{"formula": "wurtzite beryllium monosulfide", "sg": "P63mc", "case": "under 3 GPa", "xc": "PET-OMat-S (machine-learned potential)", "volume [Å³/atom]": 14.1}
{"formula": "BaZn2BiP", "sg": "F222", "xc": "MACE-MPA-0 (machine-learned potential)", "remark": "doubtful", "volume [Å³/atom]": 24.6}
{"formula": "TiCoCuAl", "sg": "Pmm2", "xc": "EAM (force field)", "remark": "doubtful: it relaxed to a cell whose proportions differ from the given one's by over 8%", "volume [Å³/atom]": 14.3}
{"formula": "β-gallium sesquioxide", "case": "biaxially strained by -4.5% in the (001) plane", "xc": "r2SCAN meta-GGA", "energy relative to the unstrained cell [meV/atom]": 43.20, "mean in-plane stress, positive in tension [GPa]": -13.02}
{"formula": "BaSn2Te3", "sg": "C2/c", "xc": "HSE06 hybrid DFT", "theoretical band gap [eV]": 1.36}
{"formula": "AgAuNi10", "sg": "C2/m", "xc": "DFT (PBEsol)", "energy of mixing from AuNi5 and AgNi5 in the Cmmm structure [meV/atom]": -2.350, "Poisson's ratio (Hill average)": 0.324, "longitudinal speed of sound in a polycrystal [km/s]": 5.454, "transverse speed of sound in a polycrystal [km/s]": 2.783, "elastic Debye temperature [K]": 411.7}
{"formula": "Cr2Ir", "sg": "Cmcm", "case": "[100], [010] shear strain component = +1.12%", "xc": "DFT (PBEsol)", "remark": "without LO-TO splitting", "top optical phonon [cm-1]": 274}
{"formula": "ZnAlBSe4", "sg": "I-4", "case": "on the lattice of ZnAlBS4", "xc": "DFT (PBEsol)", "lowest optical phonon at the zone centre (negative if imaginary) [cm⁻¹]": 88.71, "mean electronic relative permittivity": 7.722, "long-wavelength refractive index (mean over directions)": 2.779, "birefringence (extraordinary less ordinary index)": -0.070}
{"formula": "Ag2Sc2S3Se", "sg": "C2", "case": "(001) plane strained biaxially by +2%, remaining dimensions unchanged", "xc": "HSE06 hybrid DFT", "theoretical band gap [eV]": 2.76}
{"formula": "KNaTl2O2", "sg": "Cm", "xc": "DFT (PBEsol)", "mean electron mass [m_e]": 0.38}
{"formula": "LuCo2Ge2", "sg": "Fmmm", "xc": "HISS", "theoretical band gap [eV]": 0.00}
{"formula": "Al2Ga2As3Sb", "sg": "Amm2", "xc": "r²SCAN+SOC", "volume [Å³/atom]": 24.4}
{"formula": "Rb2NaAgTiSe4", "sg": "C222", "xc": "PET-MAD-S 1.6 (machine-learned potential)", "volume [Å³/atom]": 31.4}
{"formula": "yttrium monoaluminate", "sg": "P3m1", "case": "biaxially strained by -3% in the (0001) plane", "xc": "r2SCAN meta-GGA", "lattice constant a [Å]": 3.207, "lattice constant c [Å]": 6.705, "density [g/cm³]": 4.557, "mean distance to the nearest neighbour [Å]": 1.930, "shortest distance from Al to its first shell of neighbours [Å]": 1.755, "longest distance from Al to its first shell of neighbours [Å]": 1.876, "observed": "unstrained YAlO3 (orthorhombic perovskite, Pnma): density 5.35 g/cm³"}
{"formula": "Ge2BiGaTe5", "sg": "Cm", "xc": "rev-vdW-DF2", "remark": "doubtful: the gap is so narrow that the bands may be inverted", "hole mass (harmonic mean over directions) [m_e]": 0.157}
{"formula": "Co4PtAl5", "sg": "P4/mmm", "xc": "HSE12s+SOC", "density of states within about 0.2 eV of the Fermi level [states/eV per atom]": 0.132}
{"formula": "Ca3Se2Te", "sg": "P-3m1", "xc": "DFT-LDA", "hole mass (harmonic mean over directions) [m_e]": 0.368}
{"formula": "dicobalt silicide", "sg": "Fm-3m", "case": "biaxially strained by +1% in the (001) plane", "xc": "DFT-LDA", "theoretical band gap [eV]": 0.00, "observed": "unstrained Co2Si (Pnma): band gap 0 eV (metallic, no gap)"}
{"formula": "Cd2OTe", "sg": "I-42d", "case": "(001) plane strained biaxially by +3%, remaining dimensions unchanged", "xc": "optB88-vdW", "density of states within about 0.2 eV of the Fermi level [states/eV per atom]": 0.166}
{"formula": "CaLa2Se3", "sg": "P-3m1", "case": "on the lattice of BaLa2Se3", "xc": "MS0", "density of states within about 0.2 eV of the Fermi level [states/eV per atom]": 0.352}
{"formula": "ZrPtSi", "sg": "F-43m", "xc": "HSE06 hybrid DFT", "theoretical band gap [eV]": 1.76}
{"formula": "Y5Ta2O12", "sg": "C2/m", "xc": "SevenNet-l3i5 (machine-learned potential)", "shear modulus (Hill average) [GPa]": 61.81, "Young's modulus (Hill average) [GPa]": 163.0, "highest zone-centre vibration of the computed cell [cm⁻¹]": 789.6, "Poisson's ratio (Hill average)": 0.319, "longitudinal speed of sound in a polycrystal [km/s]": 6.056, "transverse speed of sound in a polycrystal [km/s]": 3.124}
{"formula": "osmium tetraoxide", "sg": "I-42m", "case": "under 6 GPa", "xc": "rVV10", "volume [Å³/atom]": 12.9, "observed": "OsO4 (C2) at ambient pressure: volume 16.43 Å³/atom (diffraction)"}
{"formula": "wurtzite gallium monophosphide", "sg": "P63mc", "case": "biaxially strained by +2.4% in the (10-10) plane", "xc": "PET-OMAD-S (machine-learned potential)", "volume [Å³/atom]": 20.8, "observed": "unstrained GaP (F-43m): volume 20.24 Å³/atom (diffraction)"}